When cubic CuAt in No. 216 is calculated with r2SCAN, the calculated E_g^dir is 0.460 eV.

We ran AM05 on monoclinic Mg2ZnCdTe4 in No. 6 (+1.2% equibiaxial strain in (001)) and found that its calculated E_g^dir is 1.465 eV.

We ran HSE06 on anatase-type ZrO2 in I41/amd (+1.2% biaxial strain in the (110) plane) and found that its calculated E_g^dir is 5.756 eV. Experiment gives unstrained ZrO2 (monoclinic, P21/c) a smallest direct gap of 5.3 eV (electron energy loss spectroscopy).

When orthorhombic In2GaAlAs4 in No. 38 is calculated with HSE06, the calculated E_g^dir is 0.992 eV.

When CdHgZn2S4 in Cm (+1.5% uniaxial strain along [010]) is calculated with r2SCAN, the calculated E_g^dir is 1.410 eV.

We ran HSE06 on tetragonal Ga3PAs2 in No. 119 (-1.2% equibiaxial strain in (001)) and found that its calculated E_g^dir is 1.886 eV.

When monoclinic Ba2AgAuSb2 in No. 7 (ε_[100] = -0.5%, uniaxial) is calculated with HSE06, the calculated E_g^dir is 0.513 eV.

We ran TPSS on rhombohedral InGaPAs in No. 160 (remark: doubtful: the gap is so narrow that the bands may be crossed or inverted) and found that its calculated E_g^dir is 0.135 eV.